Calculated properties

Q: What does GGA-PBEsol give for wurtzite ZnS [P63mc, no. 186] (-1% uniaxial strain parallel to [0001])?
A: The transverse speed of sound in a polycrystal is 2.816 km/s and the elastic Debye temperature is 351.2 K.
Measurements on unstrained ZnS (F-43m) find a transverse speed of sound of 2.776 km/s (295 K, Voigt-Reuss-Hill average of measured elastic constants). Measurements on unstrained ZnS (cubic, F-43m) find a Debye temperature of 315 K (300 K).

Q: What does GGA-PBEsol give for B2 ZrRu?
A: The phonon-limited resistivity at 300 K is 6.4 μΩ cm.

Q: What does PET-OMAD-S (machine-learned potential) give for rock-salt BaS [Fm-3m] (+1% biaxial strain in the (001) plane)?
A: The energy relative to the unstrained cell is 2.160 meV/atom and the mean in-plane stress, positive in tension is 1.050 GPa.

Task: estimate the GGA-PBEsol result for cubic W-Ru-Pt compound WRu2Pt [Fm-3m, no. 225] (remark: doubtful: the cell is unstable against strain in DFT).
Answer: elastic constant C11 191.2 GPa, elastic constant C12 379.2 GPa and elastic constant C44 208.1 GPa

Q: What does GGA-PBEsol give for rhombohedral ordered Sc0.25Ga0.25Al0.5N [R3m, no. 160]?
A: The shear modulus (Hill average) is 161.1 GPa, the Young's modulus (Hill average) is 394.7 GPa, the elastic constant C11 is 498.7 GPa, the elastic constant C12 is 129.8 GPa and the elastic constant C13 is 87.69 GPa.

Q: What does PET-OMat-S (machine-learned potential) give for tetragonal hafnium ruthenium platinum silicide HfRuPtSi2 [I-4m2, no. 119]?
A: The volume is 15.7 Å³ per atom.

Q: What does GGA-PBEsol give for Y2C [R-3m] (-1.5% uniaxial strain along [0001])?
A: The phonon-limited resistivity at 300 K is 53.7 μΩ cm.
In experiments on unstrained Y2C (R-3m), the resistivity is 217 μΩ cm (polycrystal, 300 K).

Q: What does GGA-PBEsol give for trigonal Au-Pd-In compound AuPd2In [P-3m1, no. 164]?
A: The bulk modulus is 146 GPa.

Q: What does GGA-PBEsol give for KZnSb [P63/mmc]?
A: The bulk modulus is 28 GPa.

Task: estimate the GGA-PBEsol result for cristobalite-type BPO4 [I-4].
Answer: lowest optical phonon at the zone centre (negative if imaginary) 225.2 cm⁻¹, mean lattice thermal conductivity at 300 K 49.12 W/(m K), lattice thermal conductivity across the c axis at 300 K 51.60 W/(m K), lattice thermal conductivity along the c axis at 300 K 44.17 W/(m K) and mean lattice thermal conductivity at 300 K with a single isotope of each element 49.34 W/(m K)

Q: What does PET-OMAD-S (machine-learned potential) give for cubic Zr-Ir compound ZrIr3 [Pm-3m, no. 221] (in the unit cell of TiIr3)?
A: The shear modulus (Hill average) is 200.0 GPa, the Young's modulus (Hill average) is 512.0 GPa, the elastic constant C11 is 568.5 GPa, the elastic constant C12 is 297.0 GPa, the elastic constant C44 is 259.4 GPa and the Poisson's ratio (Hill average) is 0.280.

Task: estimate the HSE06@PBE result for B3 BeS (+0.5% uniaxial strain parallel to [110]).
Answer: theoretical band gap 4.02 eV
In the lab, unstrained BeS (F-43m) shows a band gap of 5.5 eV.